tetragonal VTiHf₂O₈ (space group No. 111) by MACE-MPA-0 (machine-learned potential) (remark: without LO-TO splitting) -> highest optical phonon frequency at Γ 765 1/cm
trigonal Al₂Hf₄CN (space group No. 164) by PET-MAD-S 1.6 (machine-learned potential) -> compression modulus 141 GPa
ordered VTe₁.₅S₀.₅, nanosheet by GGA-PBEsol -> electronic density of states near the Fermi level (within about 0.2 eV) 0.674 states/eV per atom, electron spin polarization in an energy window around E_F -14.30 %, maximum local spin moment 0.713 μB
rhombohedral BiAlO3 (space group R3c), -1% biaxial strain in the (0001) plane by GGA-PBEsol -> conduction-band effective mass 0.39 mₑ
orthorhombic Sn₈ZnNi (space group No. 21) by GGA-PBEsol -> electronic density of states near the Fermi level (within about 0.2 eV) 0.498 states/eV per atom
SnO, sheet, +1% biaxial strain in its plane by r²SCAN -> ionisation energy 5.71 eV
wurtzite indium phosphide by GGA-PBEsol -> computed minimum direct band gap 0.628 eV; vs expt.: InP (P63mc): band gap = 1.42 eV (nanostructure, 300 K, photoluminescence)
GaBiO4 (space group P3121), +3% biaxial strain in the (0001) plane, other dimensions held by HSE06@PBE -> computed minimum direct band gap 2.483 eV
orthorhombic Hf₂SrBaO₆ (space group No. 38) by GGA-PBE (remark: doubtful) -> formation energy -3.39 eV per atom
CdHg2Te3 (space group Imm2) by MACE-MPA-0 (machine-learned potential) -> formation energy -0.29 eV per atom
trigonal Al₂GaPAs₂ (space group No. 156), +2.25% biaxial strain in the (0001) plane by GGA-PBE -> lowest ω_opt(Γ) (< 0 if imaginary) 68.40 1/cm
trigonal ordered InSe₀.₅S₀.₅ (space group No. 164), -4.5% biaxial strain in the (0001) plane by PET-OMAD-S+D3(BJ) (machine-learned potential) -> lowest ω_opt(Γ) (< 0 if imaginary) 14.49 1/cm